DFT results

B2 Co3 Lu1 (P6/mmm); vdW-DF3-opt2; cell volume per atom: 10 Å^3/atom [experimental value: volume 10.77 Å³/atom (diffraction)]
YB6 (Pm-3m); HSE06; cell volume per atom: 10 Å^3/atom
Heusler Ni2TiIn; optB86b-vdW; cell volume per atom: 14 Å^3/atom
Au2 Zr1 (I4/mmm); RPBE; cell volume per atom: 20 Å^3/atom